{"formula": "RuPtCuAl", "sg": "Pmmm", "xc": "AM05", "atomic volume [A^3/atom]": 13.1}
{"formula": "CsRbK2Au2Sb2", "sg": "Pm", "xc": "r2SCAN", "ρ_calc [g/cm³]": 5.180, "average nearest-neighbor distance [Å]": 3.120, "cell length a [Å]": 6.565, "b-axis lattice constant [Å]": 6.914, "cell length c [Å]": 6.971, "conventional-cell β [degrees]": 108.9}
{"formula": "Li2PbGeS4", "sg": "I-42m", "xc": "r2SCAN", "lowest optical phonon frequency at Γ (imaginary shown as negative) [cm-1]": 12.90, "mean electronic dielectric constant ε_∞": 6.695, "polarization-averaged long-wavelength refractive index": 2.587, "extraordinary minus ordinary refractive index": 0.012}
{"formula": "Zr2SSeTe2", "sg": "P3m1", "case": "+1% uniaxial strain parallel to [11-20]", "xc": "LDA", "theoretical band-gap energy [eV]": 0.00}
{"formula": "BaCdO2", "sg": "P3121", "experimental value": "BaCdO2 (Pnma): volume 16.86 Å³/atom (diffraction)", "xc": "mBEEF", "atomic volume [A^3/atom]": 20.0}
{"formula": "DyVO4", "sg": "I41/amd", "experimental value": "ordered moment 9 μB (for Dy, 1.85 K)", "xc": "optB86b-vdW+U", "largest atomic spin magnetic moment [μB]": 4.935}
{"formula": "Ba2SrIn", "sg": "P4mm", "xc": "r2SCAN", "resistivity ρ at 300 K [uOhm cm]": 102.2}
{"formula": "BaAu2SiTe3Se", "sg": "P1", "case": "-1.6% uniaxial strain parallel to [100]", "xc": "GW (G₀W₀@HSE06)", "theoretical band-gap energy [eV]": 1.57}
{"formula": "Ti4RhIn", "sg": "P4/mmm", "xc": "PBEsol", "K_0 [GPa]": 135}
{"formula": "Ag2HgGeS3Te", "sg": "Cm", "case": "(001) biaxial strain, ε = -1.5%", "xc": "r2SCAN", "maximum distance from Hg to its first-shell neighbors [Å]": 2.738, "strain perpendicular to the (001) plane [%]": 1.949}
{"formula": "Mg2HfZr7Zn2", "sg": "I4mm", "xc": "r2SCAN", "lowest optical phonon frequency at Γ (imaginary shown as negative) [cm-1]": 76.87}
{"formula": "ordered SnSe0.75Te0.25", "sg": "R-3m", "case": "(0001) biaxial strain, ε = +1.5%", "xc": "PBEsol", "atomic volume [A^3/atom]": 27.7}
{"formula": "LiFeTi2O6", "sg": "R3", "xc": "PBEsol+DMFT", "remark": "not the ground state", "maximum dynamically screened moment of a d shell in the paramagnetic state [μB]": 4.665, "highest instantaneous on-site magnetic moment of the d electrons [μB]": 4.699}
{"formula": "Ti3GaN2", "sg": "P63/mmc", "xc": "PBEsol", "elastic stiffness constant C33 [GPa]": 335.1, "elastic stiffness constant C44 [GPa]": 142.3, "Voigt-Reuss-Hill Poisson ratio ν_VRH": 0.226, "polycrystalline P-wave velocity [km s⁻¹]": 7.999, "speed of sound (shear waves, polycrystal) [km s⁻¹]": 4.758, "θ_D from elastic constants [K]": 694.0}
{"formula": "Sc3N2", "sg": "C2/m", "xc": "LDA", "mean density of states in a window of roughly ±0.4 eV centred on E_F [states/eV per atom]": 0.388}
{"formula": "CrAl4", "sg": "Im-3m", "xc": "HISS", "Voigt-Reuss-Hill Poisson ratio ν_VRH": 0.208, "polycrystalline P-wave velocity [km s⁻¹]": 8.250, "speed of sound (shear waves, polycrystal) [km s⁻¹]": 5.012, "θ_D from elastic constants [K]": 633.7}
{"formula": "Mo2SSe2Te", "sg": "Pm", "case": "+2% equibiaxial strain in (001), other strain components zero", "xc": "rVV10", "E_strained − E_unstrained [meV atom⁻¹]": 10.26, "average in-plane stress (tensile positive) [GPa]": 3.590}
{"formula": "MgHgS2", "sg": "R3m", "xc": "r2SCAN", "formation enthalpy [eV per atom]": -0.91}
{"formula": "rock-salt ScSb", "xc": "LDA", "mean density of states in a window of roughly ±0.4 eV centred on E_F [states/eV per atom]": 0.218}
{"formula": "Pb4Sn2SeSTe4", "sg": "Cm", "xc": "PBEsol", "atomic volume [A^3/atom]": 30.4}
{"formula": "GeSnS3Te", "sg": "P3m1", "case": "(0001) biaxial strain, ε = -0.5%", "xc": "TM", "mean density of states in a window of roughly ±0.2 eV centred on E_F [states/eV per atom]": 0.293}
{"formula": "Nb2Mo2Se5Te3", "sg": "P3m1", "xc": "r2SCAN+rVV10+SOC", "theoretical band-gap energy [eV]": 0.00}
{"formula": "NaGeP", "sg": "R3m", "xc": "vdW-DF", "formation enthalpy [eV per atom]": -0.35}
{"formula": "BaYSb", "sg": "P4/nmm", "case": "lattice parameters set to BaCaSb values", "xc": "WC", "remark": "doubtful: the average over energy may be far from the value at the Fermi level itself, and can even change the other way", "mean density of states in a window of roughly ±0.2 eV centred on E_F [states/eV per atom]": 1.590}